r2SCAN+D4 run on Te2SeO7 in Pmn2_1, No. 31 finished: cell volume per atom = 15.2 Å³ per atom
r²SCAN run on Zn2GaSbSe2 in Imm2, No. 44 finished: cell volume per atom = 24.9 Å³ per atom
r²SCAN run on LiSi11B6 in Cmce, No. 64 finished: cell volume per atom = 15.2 Å³ per atom
r²SCAN run on Mn4Fe3 in P6/mmm finished: cell volume per atom = 13.1 Å³ per atom
r²SCAN run on Ti4VN5 in I4/m, No. 87 finished: cell volume per atom = 9.4 Å³ per atom
r2SCAN+rVV10 run on Bi2SnS4 in R-3m, No. 166 finished: cell volume per atom = 25.9 Å³ per atom
r²SCAN run on YMgSi in P6_3/mmc, No. 194 finished: cell volume per atom = 21.8 Å³ per atom
r²SCAN run on LaO(O2) in Cmcm, No. 63 finished: cell volume per atom = 13.5 Å³ per atom
r²SCAN run on Zr2TiB6 in Pbam finished: cell volume per atom = 9.9 Å³ per atom
HSE run on Sc2RuGe in F-43m, No. 216 finished: cell volume per atom = 16.3 Å³ per atom
r2SCAN+rVV10 run on Be3GeP2Te2 in P-4m2 finished: cell volume per atom = 19.7 Å³ per atom
r²SCAN run on Zr2Nb6In in I4/mmm finished: cell volume per atom = 19.5 Å³ per atom
r2SCAN+U run on Ba3Cu26O16 in C222 finished: cell volume per atom = 14.9 Å³ per atom
r2SCAN+U run on LiCr(CO3)2 in R-3, No. 148 finished: cell volume per atom = 9.0 Å³ per atom
r²SCAN run on TlFeS2 in C2/m, No. 12 finished: cell volume per atom = 24.6 Å³ per atom [observed: volume 23.69 Å³/atom (diffraction)]
r²SCAN run on RhH3 in P4/nmm, No. 129 finished: cell volume per atom = 7.3 Å³ per atom
r²SCAN run on CaRhSn2 in Cmcm, No. 63 finished: cell volume per atom = 22.2 Å³ per atom
r2SCAN+rVV10 run on HgCd2Te2Se in Cmc2_1, No. 36 finished: cell volume per atom = 32.6 Å³ per atom
GGA-PBEsol run on Ta6Nb4O7 in P4/mmm finished: cell volume per atom = 13.1 Å³ per atom
r²SCAN run on Ti3P2Se in P6_3/mmc, No. 194 finished: cell volume per atom = 16.4 Å³ per atom
r2SCAN+U+rVV10 run on VClF2 in C2/m, No. 12 finished: cell volume per atom = 16.7 Å³ per atom
r2SCAN+rVV10 run on InSbTe3 in P2_1/m, No. 11 finished: cell volume per atom = 32.2 Å³ per atom
B3LYP run on NaScTi15O32 in Pmm2, No. 25 finished: cell volume per atom = 15.0 Å³ per atom
r2SCAN+rVV10 run on LiBiTe2 in Fd-3m, No. 227 finished: cell volume per atom = 29.3 Å³ per atom